Within r2SCAN, CuCo2O4 in I41/amd is found to have a V/N of 9 A^3/atom.
tetragonal YHSe in P4/nmm, #129 was studied in r2SCAN, where its V/N equals 17 A^3/atom.
Within r2SCAN+U, monoclinic Mn4NCl5 in C2/c, #15 is found to have a V/N of 20 A^3/atom.
Within r2SCAN, spinel ZnMn2O4 is found to have a V/N of 11 A^3/atom. Measurements on ZnMn2O4 (I41/amd) find a volume of 10.80 Å³/atom (diffraction).
trigonal Lu3Zn2P3O2 in P3m1, #156 was studied in r2SCAN, where its V/N equals 17 A^3/atom.
RaFe2As2 in I4/mmm was studied in r2SCAN, where its V/N equals 22 A^3/atom.
Within r2SCAN+U, tetragonal Mn4AsCl5 in I41/amd, #141 is found to have a V/N of 22 A^3/atom.
Within r2SCAN, HfIrSi in P-62m is found to have a V/N of 16 A^3/atom.
Within PBE+U, tetragonal MnO in P42/mnm, #136 is found to have a V/N of 15 A^3/atom. In experiments on MnO (Fm-3m), the volume is 10.97 Å³/atom (diffraction).
Mn2OCl4 in I41/amd was studied in r2SCAN+U, where its V/N equals 22 A^3/atom.
Rh2NiSn in Fm-3m was studied in r2SCAN, where its V/N equals 14 A^3/atom. Measurements on it find a volume of 14.44 Å³/atom (diffraction).
tetragonal BaFe2P2 in I4/mmm, #139 was studied in r2SCAN, where its V/N equals 19 A^3/atom. Experiment gives it a volume of 18.35 Å³/atom (diffraction).
tetragonal CaMgMn2Si2 in P4mm, #99 was studied in r2SCAN, where its V/N equals 19 A^3/atom.
Within r2SCAN+U, rhombohedral CrVO3 in R-3, #148 is found to have a V/N of 10 A^3/atom.
tetragonal Mn4Ru2PbTe2 in I4/mmm, #139 was studied in r2SCAN, where its V/N equals 20 A^3/atom.
Within r2SCAN, tetragonal BaLuMgO2(BO3) in P4bm, #100 is found to have a V/N of 12 A^3/atom.